Q: What does HSE06 give for anatase TiO2 (I41/amd) (+0.75% uniaxial strain along [100])?
A: The calculated VBM–CBM gap is 3.6 eV.
In experiments on unstrained TiO2 (anatase, I41/amd), the band gap is 3.2 eV.

Task: estimate the sX-LDA result for In4GaN5 (No. 44).
Answer: calculated VBM–CBM gap 0.4 eV
When Ga0.2In0.8N (alloy, P63mc) is measured, the band gap is 0.98 eV (film, 10 K, photoluminescence).

Q: What does LAK give for MoZrCrRu (No. 99)?
A: The calculated VBM–CBM gap is 0.0 eV.

Q: What does HSE06 give for MgCd3Se3Te (No. 156)?
A: The calculated VBM–CBM gap is 1.2 eV.

Task: estimate the LC-ωPBE+SOC result for InGa4AlNP5 (No. 8).
Answer: calculated VBM–CBM gap 5.5 eV

Task: estimate the r2SCAN-L result for Pt3O8 (No. 148).
Answer: calculated VBM–CBM gap 0.0 eV

Q: What does GW (G₀W₀@PBE) give for Cs2NaGaF6 (No. 225)?
A: The calculated VBM–CBM gap is 9.6 eV.

Q: What does HSE06 give for GaGeTe (C2/m) (+2.25% uniaxial strain along [100])?
A: The calculated VBM–CBM gap is 0.6 eV.

Task: estimate the LDA result for Hf2Zr2As (No. 164).
Answer: calculated VBM–CBM gap 0.0 eV

Task: estimate the CAM-B3LYP result for RbAgSe (No. 129) (at the lattice parameters of RbNaSe).
Answer: calculated VBM–CBM gap 3.9 eV

Q: What does HSE06+D3(BJ) give for berndtite (SnS2) (No. 164)?
A: The calculated VBM–CBM gap is 2.3 eV.
In experiments on it, the band gap is 2.2 eV (n-type).

Task: estimate the HSE12s+SOC result for W8NbMo (No. 2).
Answer: calculated VBM–CBM gap 0.0 eV

Task: estimate the HSE06 result for Sr3CaN2Br2 (No. 166).
Answer: calculated VBM–CBM gap 2.2 eV

Q: What does SCAN+rVV10 give for Mg3ZnO4 (No. 221) (P = 15 GPa)?
A: The calculated VBM–CBM gap is 3.4 eV.

Q: What does rSCAN give for Ca2PtGaO6 (No. 148) (P = 16 GPa)?
A: The calculated VBM–CBM gap is 0.0 eV.

Q: What does r2SCAN+rVV10 give for La2GaTe (No. 123)?
A: The calculated VBM–CBM gap is 0.0 eV.